Simulation summary

crystal; symmetry; case; method; remark; result; experiment
D022 VAl₃; I4/mmm; ε_[110] = -2.4%, uniaxial; DFT-LDA; -; avg. Fermi velocity vF 2.151 10⁵ m/s; -
AgPt; P-3m1; in the unit cell of AgAl; DFT-LDA; doubtful; avg. Fermi velocity vF 3.760 10⁵ m/s; -
AgAl3; Pm-3m; on the lattice of CuAl3; r²SCAN; doubtful; avg. Fermi velocity vF 13.19 10⁵ m/s; -
hcp Re; P63/mmc; +2.4% biaxial strain in the (0001) plane, other dimensions held; r²SCAN; doubtful; avg. Fermi velocity vF 4.595 10⁵ m/s; -
beta-PdCu; -; ε_[110] = +1%, uniaxial; r²SCAN; -; "avg. Fermi velocity vF 4.213 10⁵ m/s; direction-averaged Drude plasma frequency 5.934 eV; direction-averaged ρλ 10.22 10⁻¹⁶ Ω m²; strain energy per atom 0.546 meV atom⁻¹; stress along the uniaxial loading direction (positive for tension) 1.340 GPa"; -
TaVSi; P3m1; -; GGA-PBEsol; doubtful; avg. Fermi velocity vF 3.324 10⁵ m/s; -
NiAs-type SnCu; -; -; DFT-LDA; doubtful; avg. Fermi velocity vF 9.346 10⁵ m/s; -
L12 PtCu₃; -; -; r²SCAN; doubtful; avg. Fermi velocity vF 5.777 10⁵ m/s; -
TiTaAg₂; P-6m2; in the unit cell of TiTaCu₂; r2SCAN+SOC; doubtful; avg. Fermi velocity vF 2.893 10⁵ m/s; -
alpha-Zr; P6₃/mmc; ε_[11-20] = +1.2%, uniaxial; GGA-PBEsol; doubtful; avg. Fermi velocity vF 2.914 10⁵ m/s; -
L12 ScGa₃; -; -; WC; doubtful; avg. Fermi velocity vF 6.222 10⁵ m/s; -
β′-AuZn; -; -; r²SCAN; doubtful; avg. Fermi velocity vF 16.86 10⁵ m/s; -
Os; P6₃/mmc; -; WC; doubtful; avg. Fermi velocity vF 8.032 10⁵ m/s; -
NiSb; P6₃/mmc; in the unit cell of NiAs; r2SCAN+rVV10; doubtful; avg. Fermi velocity vF 9.523 10⁵ m/s; -
YGa₂; P6/mmm; (11-20) in-plane biaxial strain of -1.5%; GGA-PBEsol; -; "avg. Fermi velocity vF 6.249 10⁵ m/s; direction-averaged Drude plasma frequency 4.894 eV; direction-averaged ρλ 14.33 10⁻¹⁶ Ω m²; strain energy per atom 4.811 meV atom⁻¹; average in-plane normal stress (+ tensile, − compressive) -2.574 GPa"; -
CrB-type CaSi; -; -; GGA-PBE; doubtful; avg. Fermi velocity vF 3.436 10⁵ m/s; -
PbSn2; Fm-3m; -; PBE+SOC; doubtful; avg. Fermi velocity vF 7.082 10⁵ m/s; -
B2 MgPd; -; ε_biax = +2% in the (001) plane, all other strains zero; RPBE; doubtful; "avg. Fermi velocity vF 6.437 10⁵ m/s; strain energy per atom 6.314 meV atom⁻¹"; -
L12 Ag₃In; -; at a pressure of 7.5 GPa; rev-vdW-DF2; -; avg. Fermi velocity vF 12.88 10⁵ m/s; -
LaIn₃; Pm-3m; ε_[110] = +3%, uniaxial; GGA-PBEsol; doubtful; avg. Fermi velocity vF 5.741 10⁵ m/s; -
HfAu2Al; Fm-3m; -; DFT-LDA; doubtful; avg. Fermi velocity vF 7.969 10⁵ m/s; -
TiAl3-type TaGa₃; -; ε_biax = +2.4% in the (001) plane, all other strains zero; GGA-PBE; doubtful; avg. Fermi velocity vF 3.784 10⁵ m/s; -
CdSe; Fm-3m; -; GGA-PBEsol; -; "avg. Fermi velocity vF 4.275 10⁵ m/s; arithmetic mean of the Voigt and Reuss shear moduli 30.47 GPa; aggregate Young's modulus Y (VRH) 80.02 GPa; C11 124.6 GPa; C12 44.72 GPa; C44 25.39 GPa"; CdSe (P63mc): shear modulus 15.3 GPa, Young's modulus 42.17 GPa (polycrystal, 295 K, from pulse-echo speeds of sound)
epsilon-TiH₂; I4/mmm; at a pressure of 3 GPa; DFT-LDA; doubtful; avg. Fermi velocity vF 2.676 10⁵ m/s; -